Computed values

When the (001) face of TiNbS$_4$ (P2/m, monoclinic) is calculated with r²SCAN+rVV10, the surface energy is 0.20 J m-2. When the (061) surface of Ca5Sm2Rh (Cmcm) is calculated with DFT (PBEsol), the surface energy is 0.64 J m-2. We ran Boltzmann equation in r²SCAN+U on Fe$_2$Cr$_2$As$_2$O$_9$ (Pbam, orthorhombic) (temperature: 300) (remark: without scattering by spins) and found that its directionally averaged κ$_L$ at 300 K (BTE, r2SCAN+U) is 10.05 W/(m·K), its smallest eigenvalue of the κ$_{lat}$ tensor (r2SCAN+U, T = 300 K) is 7.08 W/(m·K) and its lattice thermal conductivity anisotropy κ$_{max}$/κ$_{min}$ at 300 K (r2SCAN+U) is 1.7. We ran HSEsol on Cs$_4$LiSn$_8$TeI$_3$Cl$_{16}$ (P1, triclinic) and found that its calculated band gap E$_g$ is 2.88 eV. When YPtAsO6 (P312) is calculated with a learned potential, Reuss's bound at 300 K, on a structure that the potential relaxed and DFT didn't, the Reuss-averaged bulk modulus B$_R$ at 300 K (ML potential) is 173.7 GPa. We ran r2SCAN meta-GGA on CuAu$_2$NbTe$_4$ (P$\bar{4}$2m, tetragonal) and found that its formation energy per atom is -0.33 eV/atom. We ran r2SCAN meta-GGA on HfTaAu (P4/nmm, tetragonal) and found that its net magnetic moment μ is 0.00 Bohr magnetons per atom. When BeNiO3 (P63/mmc) (temperature: 600, bands: hse06, doping: 21) is calculated with r²SCAN's bands fitted to HSE06's (with spin-orbit coupling), the band gap (+) or band overlap (−) of the band structure used, in HSE06 with SOC is 1.43 eV. When GeTe (P6$_3$mc, hexagonal) is calculated with r²SCAN+rVV10, the atomic volume is 33.6 Å³ per atom. In the lab, GeTe (Fm-3m) shows a volume of 27.16 Å³/atom (diffraction). We ran r2SCAN meta-GGA on Ca$_7$Ti$_3$Ta$_5$N$_{15}$ (P2/m, monoclinic) and found that its formation energy per atom is -1.52 eV/atom. We ran r²SCAN, from the optical spectrum on rock-salt TiN (Fm$\bar{3}$m, cubic) and found that its free-carrier plasma energy is 7.85 eV. When it is measured, the plasma energy is 7 eV. We ran r2SCAN meta-GGA on Th$_2$Ta$_2$ON$_4$S$_2$ (I4/mmm, tetragonal) and found that its D$_{calc}$ is 8.59 g cm⁻³, its decomposition energy (negative if stable) is 23 meV per atom and its cohesive energy is 7.13 eV/atom.